Computed values

Crystal; Symmetry; experiment; Method; Energy of formation [eV/atom]
ZrTiZnN; Cmcm; -; r2SCAN; -1.21
InAsTe; Pnma; -; r²SCAN+rVV10; -0.24
CaMoF6; R-3; -; r²SCAN+U; -3.31
YPd2B; P6222; -; r2SCAN; -0.76
SrAg3F6; Cmmm; -; HSE06; -1.99
B2 CaCd; Pm-3m; -; r2SCAN; -0.37
Ruddlesden-Popper distrontium stannate; I4/mmm; -; HSE06; -2.43
PbTi2O5; Pmmn; -; r²SCAN+U; -2.79
V5C2; C2/c; -; r2SCAN; -0.45
LiGaS2; Pna21; -; r2SCAN; -1.19
Sr3Ga4O9; P-1; -; r2SCAN; -2.55
Ca2CoRu3B4; C2; -; r2SCAN; -0.38
Ag8Se; I4/mmm; -; r2SCAN; 0.00
full-Heusler Co2MnSi; -; formation enthalpy = -169 kJ/mol (at 298 K, by direct synthesis calorimetry); r2SCAN; -0.49
MgMnN2; R-3m; -; r2SCAN; -0.83
BiTa2O6F; Imma; -; r2SCAN; -2.70
TbWB4; Pbam; -; r2SCAN; -0.65
HfIrZn; Pnma; -; r2SCAN; -0.72
Ba2NiZn; P63/mmc; -; r²SCAN+rVV10; -0.09
ZrTi2N3; Immm; -; r2SCAN; -1.87
Th5Si6; Cmmm; -; PBEsol; -0.71
Li3TlCl6; C2/m; -; r2SCAN; -1.57
Ti5Ga2C3; R-3m; -; r2SCAN; -0.90
CsPrZnTe3; Cmcm; -; HSE06+D3; -1.28
Mg3VO6; R-3; -; r2SCAN; -2.52
ZnMn3O7; R-3; -; r2SCAN; -1.94
ordered Mg0.25Hg0.25Cd0.5S; I-42m; -; r²SCAN+rVV10; -0.85
Er6MnBi2; P-62m; -; r2SCAN; -0.55
Ti2Ni2In; P42/mnm; -; r²SCAN+rVV10; -0.45
lithium orthotitanate; Cmcm; -; r2SCAN; -2.59
LaMo2O6; P21; -; r²SCAN+U; -2.53
Ti5NbC5; Cm; -; r2SCAN; -0.95